{"compound": "O6 Si1 Ti2", "space_group": "No. 136", "method": "DFT (PBE)", "volume [Å³/atom]": 9.8}
{"compound": "Cu1 Ga1 Ge1 Ni5", "space_group": "No. 25", "method": "DFT (r2SCAN)", "volume [Å³/atom]": 11.2}
{"compound": "spinel zinc chromite", "expt.": "volume 10.32 Å³/atom (298 K, diffraction)", "method": "DFT (PBE)", "volume [Å³/atom]": 10.5}
{"compound": "Mn3 O6 Sr1", "space_group": "No. 146", "method": "DFT (r2SCAN)", "volume [Å³/atom]": 11.1}
{"compound": "Cs2 Ir1 O4 Rb2", "space_group": "No. 12", "method": "DFT (r2SCAN)", "volume [Å³/atom]": 22.9}
{"compound": "CsCdBr3 (cesium cadmium tribromide)", "space_group": "No. 194", "expt.": "CsCdBr3 (P63mc): volume 34.87 Å³/atom (293 K, diffraction)", "method": "DFT (r2SCAN)", "volume [Å³/atom]": 35.3}
{"compound": "Al1 La1 Si1", "space_group": "No. 109", "method": "DFT (r2SCAN)", "volume [Å³/atom]": 23.0}
{"compound": "K2MoO4 (potassium molybdate(VI))", "space_group": "No. 164", "expt.": "K2MoO4 (C2/m): volume 18.21 Å³/atom (diffraction)", "method": "DFT (r2SCAN)", "volume [Å³/atom]": 18.8}
{"compound": "Br6 Fr2 Se1", "space_group": "No. 225", "method": "r²SCAN+rVV10", "volume [Å³/atom]": 35.0}
{"compound": "Ga1 Mn1 O5 Sr2", "space_group": "No. 31", "expt.": "Ga1 Mn1 O5 Sr2 (Ima2): volume 13.39 Å³/atom (diffraction)", "method": "DFT (r2SCAN)", "volume [Å³/atom]": 13.7}
{"compound": "PbNiF8", "space_group": "R-3", "method": "DFT (r2SCAN)", "volume [Å³/atom]": 11.6}
{"compound": "Al3 Cu1 Rh4", "space_group": "No. 47", "method": "DFT (r2SCAN)", "volume [Å³/atom]": 13.1}
{"compound": "Co2 Mn1 Ni1 Sc2", "space_group": "No. 12", "method": "DFT (r2SCAN)", "volume [Å³/atom]": 14.2}
{"compound": "Ba1 K1 S4 V1", "space_group": "No. 11", "method": "DFT (PBE)", "volume [Å³/atom]": 29.7}
{"compound": "MnCrO3", "space_group": "Cc", "method": "r²SCAN+U", "volume [Å³/atom]": 10.0}
{"compound": "ZrCl2 (zirconium(II) chloride)", "space_group": "No. 194", "expt.": "ZrCl2 (R3m): volume 21.33 Å³/atom (diffraction)", "method": "DFT (PBE)", "volume [Å³/atom]": 25.4}
{"compound": "N5 Na1 Ta3", "space_group": "No. 63", "expt.": "volume 11.69 Å³/atom (diffraction)", "method": "DFT (PBE)", "volume [Å³/atom]": 12.0}
{"compound": "CsAlI4 (caesium tetraiodoaluminate)", "space_group": "No. 62", "method": "r²SCAN+rVV10", "volume [Å³/atom]": 46.3}
{"compound": "Cu2CoO3", "space_group": "Pmmn", "expt.": "volume 9.98 Å³/atom (diffraction)", "method": "PBE+U", "volume [Å³/atom]": 10.7}
{"compound": "Cl1 Li1 Se2 Zr1", "space_group": "No. 164", "method": "r²SCAN+rVV10", "volume [Å³/atom]": 23.4}
{"compound": "PdCl3 (palladium(III) chloride)", "space_group": "No. 167", "method": "r²SCAN+rVV10", "volume [Å³/atom]": 20.9}
{"compound": "Au5 La3 Rh1", "space_group": "No. 38", "method": "DFT (r2SCAN)", "volume [Å³/atom]": 24.1}
{"compound": "Au1 Br1 Te1", "space_group": "No. 14", "method": "r²SCAN+D4", "volume [Å³/atom]": 29.4}
{"compound": "Mn1 O2 Zn1", "space_group": "No. 122", "method": "DFT (LDA)", "volume [Å³/atom]": 11.5}